At the DFT-r2SCAN level, ZrNi2Al3 (P6/mmm) shows a K0 of 148 GPa.
At the DFT-r2SCAN level, Ba2B7O8N3 (C2) shows a K0 of 71 GPa.
At the DFT-r2SCAN level, NbRe2B (Cmcm) shows a K0 of 326 GPa.
At the r2SCAN+rVV10 level, Ag2HgSiTe4 (Pmn21) shows a K0 of 46 GPa.
In experiments on NaNO3 (R-3c), the bulk modulus is 25.8 GPa (nitratine, single crystal, diamond-anvil single-crystal XRD). According to DFT-r2SCAN, nitratine (NaNO3) has a K0 of 32 GPa.
At the DFT-PBE level, Heusler ScPd2Ga shows a K0 of 127 GPa.
At the DFT-PBE level, NaGdO2 (R-3m) shows a K0 of 77 GPa.
As measured, HgS (P3121) has a bulk modulus of 19.4 GPa (cinnabar, powder, compressibility data). At the DFT-r2SCAN level, alpha-HgS (P3121) shows a K0 of 17 GPa.
According to DFT-r2SCAN, Cs2TaNbO6 (C2/m) has a K0 of 67 GPa.
At the r2SCAN+rVV10 level, SrEuAs2 (P-62m) shows a K0 of 47 GPa.
At the DFT-r2SCAN level, Mg2Ti2NbN5 (Pnma) shows a K0 of 240 GPa.
As measured, Be (hcp, P63/mmc) has a bulk modulus of 114.4 GPa (298 K, self-consistent average of single-crystal elastic constants). According to DFT-r2SCAN, Be (Pnma) has a K0 of 121 GPa.
According to DFT-r2SCAN, KNbV2O8 (R-3) (no spin) has a K0 of 18 GPa.
At the r2SCAN+rVV10 level, KVMoO6 (P-1) shows a K0 of 30 GPa.
At the DFT-r2SCAN level, NbGaAl2 (I-4m2) shows a K0 of 137 GPa.
Experimentally, Mg3Bi2 (trigonal CaAl2Si2-type, P-3m1) has a bulk modulus of 37 GPa (300 K, equation of state fit to powder XRD). According to DFT-PBE, Mg3Bi2 (R32) has a K0 of 26 GPa.
Measurements on Zr2CS (P63/mmc) find a bulk modulus of 186 GPa (powder, 295 K, synchrotron XRD in a diamond anvil cell to 46 GPa). According to DFT-r2SCAN, Zr2CS (P-6m2) has a K0 of 173 GPa.
At the DFT-r2SCAN level, SrTiSiO5 (C2/c) shows a K0 of 141 GPa.
At the DFT-r2SCAN level, GdRu6P4 (P-6m2) shows a K0 of 247 GPa.
According to DFT-PBE, Na2(OH)I (C2/c) has a K0 of 8 GPa.
According to DFT-r2SCAN, ScOsB2 (Pnma) has a K0 of 241 GPa.
At the r2SCAN+rVV10 level, LiBeAs (P63/mmc) shows a K0 of 53 GPa.
At the r2SCAN+rVV10 level, W4Si8N16Se3 (P1) shows a K0 of 77 GPa.
According to DFT-r2SCAN, MgHf (Pm-3m) has a K0 of 81 GPa.